MgCe2Ni2 (P4/mbm): theory against experiment

Lattice constant c. Calculations give 3.537 Å with DFT (PBEsol). Experiment gives 3.767 Å (X-ray diffraction).

Lattice constant a. Calculations give 7.446 Å with DFT (PBEsol). Measurements give 7.596 Å (X-ray diffraction).